Computed values

Calculations on cubic titanium carbide with SCAN yield a density of states within about 0.4 eV of the Fermi energy of 0.138 states/eV per atom.
With PW91, we obtain for BN in F-43m (-1% biaxial strain in the (111) plane) a harmonic mean of the directional hole effective masses of 0.525 m_e, a strain energy E_s of 4.101 meV atom⁻¹ and a mean in-plane normal stress in the tension-positive convention of -10.83 GPa.
Calculations on tetragonal LaLiSi3 (lanthanum lithium silicide) in I4mm with PBEsol yield a minimum optical phonon frequency ω_min at the Γ point (imaginary modes negative) of -66.41 1/cm.
With mBJ, we obtain for wurtzite zinc sulphide in P6_3mc (P = 2.5 GPa) a harmonic mean of the directional hole effective masses of 0.661 m_e. As measured, ZnS (P63mc) at ambient pressure has a hole mass of 1.4 m_e (along c, top).